First-principles data

Q: What does hybrid DFT (HSE06) give for KVO3 (#57)?
A: The calculated Eg is 4.65 eV.
When it is measured, the band gap is 3.1 eV (powder, 295 K, diffuse reflectance).

Task: estimate the r²SCAN+rVV10 result for Sc5Ge2Sb2 (Cmce).
Answer: incompressibility 80 GPa

Task: estimate the r²SCAN+rVV10 result for Sc5MgAu6 (Immm).
Answer: volume 18.9 Å³ per atom

Q: What does DFT (r2SCAN) give for ScZr3CON2 (P4/mmm)?
A: The incompressibility is 235 GPa.

Q: What does HSE06+D3 give for HfS3 (#11)?
A: The magnetic moment per atom is 0.00 Bohr magnetons per atom.

Task: estimate the DFT (r2SCAN) result for a (1-11)-oriented surface of Zr6ZnO (#2).
Answer: surface formation energy 1.72 J/m²

Q: What does DFT (r2SCAN) give for AlMo4S8 (F-43m) (remark: the magnetic order is undecided)?
A: The highest magnetic moment on any atom is 0.18 μB, the net magnetization is 0.05 T and the energy gain of the FM state over the most stable alternative spin configuration is 1 meV per magnetic atom.

Q: What does DFT (r2SCAN) give for yavapaiite-type BaHf(PO4)2?
A: The calculated density is 4.70 g/cc, the formation energy ΔEcp relative to the most competing phases is -15 meV atom⁻¹ and the energy of cohesion is 6.26 eV/atom.

Task: estimate the DFT (r2SCAN) result for NbGeSb (#129).
Answer: weighted surface energy of the Wulff shape 1.26 J/m², surface area fraction of the dominant form on the equilibrium crystal shape 26 %, ECS flatness 1.389, elongation of the Wulff shape 1, Wulff shape sphericity Ψ 0.93 and formation energy ΔEf for a 5 nm crystallite -0.177 eV/atom

Q: What does DFT (r2SCAN) give for fluorite CaF2?
A: The calculated Eg is 8.03 eV.
Measurements on it find a band gap of 12.1 eV (bulk).

Task: estimate the DFT (r2SCAN) result for a (101)-oriented surface of MnIrAl2 (#123).
Answer: surface formation energy 1.98 J/m²

Task: estimate the DD-r²SCANH with spin-orbit coupling result for ZnIn4P4S (#160).
Answer: calculated Eg 1.51 eV

Q: What does DFT (r2SCAN) give for BaLaSn (#139)?
A: The modulus of rigidity (G) is 19 GPa and the elastic modulus (E) is 47 GPa.

Q: What does the study of a defect (r²SCAN+rVV10, against HSE06's band edges) give for Li on the Ga site in Ga7Te10 (#155)?
A: The ΔEf of the defect at midgap under optimal growth conditions for its formation is 0.65 eV.

Q: What does DFT (r2SCAN) give for Cu3AlSe4 (I-42m)?
A: The incompressibility is 74 GPa.

Task: estimate the DFT (r2SCAN) result for a (041)-oriented surface of Nd2CuSn6 (#65).
Answer: electron work function 3.89 eV

Q: What does DFT (r2SCAN) give for V4GaAlN2 (#187)?
A: The incompressibility is 162 GPa.

Q: What does DFT (r2SCAN) give for Zr3C2 (#166) (no spin)?
A: The calculated density is 6.29 g/cc, the energy of cohesion is 7.31 eV/atom and the electronic density of states at the Fermi level N(EF) is 0.364 per eV per atom.

Task: estimate the DFT (r2SCAN) result for the (11-3) surface of HfZr4N (C2/c).
Answer: electron work function 3.31 eV

Task: estimate the DFT (r2SCAN) result for a (110)-oriented surface of Sr2AgGe3 (#69).
Answer: electron work function 3.36 eV

Task: estimate the DFT (r2SCAN) result for LiPdSn2 (#160).
Answer: magnetic moment per atom 0.00 Bohr magnetons per atom

Q: What does DFT (r2SCAN) give for the (131) surface of GdTh5 (Cmmm)?
A: The surface formation energy is 1.02 J/m².

Q: What does DFT (r2SCAN) give for Pb2PtO6 (#58)?
A: The ΔHf is -0.87 eV/atom.

Q: What does DFT (r2SCAN) give for BaAl2O(BO3)2 (#155)?
A: The magnetic moment per atom is 0.00 Bohr magnetons per atom.